DFT results

Calculations on VSn (space group I4/mmm, tetragonal) with rSCAN yield a theoretical band gap of 0.00 eV.
With WC, we obtain for the (010) surface of HfZrN2 (space group C2/m) (4.7 Å film) a theoretical band gap of 0.00 eV.
Calculations on Ti2Os3RuSi2 (space group Pn-3m, cubic) with M06-SX yield a theoretical band gap of 1.01 eV.
Calculations on Ag3Cu2Al3 (11-20) (space group R3m, rhombohedral) (5.7-Å-thick slab) with HSE yield a theoretical band gap of 0.00 eV.
Calculations on Cs2BaCdAs2 (space group P-4m2) with r²SCAN yield a theoretical band gap of 0.40 eV.
With HSE, we obtain for Ga3AlN2P2 (space group Cm) a theoretical band gap of 0.00 eV.
Calculations on a (10-10)-oriented slab of Sc3Ga (thickness ~11 Å, Fe replacing the outermost Sc atoms) with HSE12s yield a theoretical band gap of 0.00 eV.
With PBEsol+DMFT, we obtain for NiCuTe (space group P4/nmm, tetragonal) a theoretical band gap of 0.00 eV.
Calculations on the (010) surface of Rb2HOCl (space group P21/m) (8.8 Å film) with GGA-PBEsol yield a theoretical band gap of 3.34 eV.
Calculations on CoPd2 (001) (space group I4/mmm, tetragonal) (11.1-Å-thick slab) with HSE yield a theoretical band gap of 0.00 eV.
Calculations on BaNiSi (001) (space group Cmce, orthorhombic) (11.3-Å-thick slab) with HSE yield a theoretical band gap of 0.00 eV.
With LDA, we obtain for ZrFeP (space group Pnma, orthorhombic) a theoretical band gap of 0.00 eV.
Calculations on ScW (space group P4/nmm, tetragonal) with HSE yield a theoretical band gap of 0.00 eV.
With rev-vdW-DF2, we obtain for the (11-20) surface of SrHSBr (space group P63mc) (9.3 Å film) a theoretical band gap of 3.45 eV.
When bulk BaMgBiF (LaOAgS-type (1111) tetragonal, P4/nmm) is measured, the band gap is 0.9 eV (powder, diffuse reflectance). Calculations on the (100) surface of BaMgBiF (space group P4/nmm) (11.6 Å film) with r2SCAN+D3(BJ)-ATM yield a theoretical band gap of 1.02 eV.
Calculations on a (11-20)-oriented surface of TiSe (titanium monoselenide) (space group P-6m2, hexagonal) (6.7-Å-thick slab) with HSE (remark: doubtful: the gap is so narrow that the bands may be crossed or inverted) yield a theoretical band gap of 0.12 eV.
In experiments on LiGaSe2 (I-42d), the band gap is 3.4 eV (powder, optical band gap). Calculations on LiGaSe2 (space group I-42d) with GGA-PBEsol yield a theoretical band gap of 2.09 eV.
Calculations on Co3Pt5 (space group P4/mmm, tetragonal) with r²SCAN yield a theoretical band gap of 0.00 eV.
Calculations on Ba2NiCu (space group R3m, rhombohedral) with LDA yield a theoretical band gap of 0.00 eV.
Calculations on ScRh2Si2 (space group I4/mmm, tetragonal) with HSE03 yield a theoretical band gap of 0.00 eV.
With HSE, we obtain for CaMgC3 (space group Pmn21) a theoretical band gap of 1.94 eV.
Calculations on Zr6PtPd (space group I4/mmm, tetragonal) with HSE yield a theoretical band gap of 0.00 eV.
Calculations on MgRh3In2 (110) (space group P4/mmm, tetragonal) (4.5-Å-thick slab) with GGA-PBEsol yield a theoretical band gap of 0.00 eV.
Calculations on TiAl5 (space group C2/m) with HSE yield a theoretical band gap of 0.00 eV.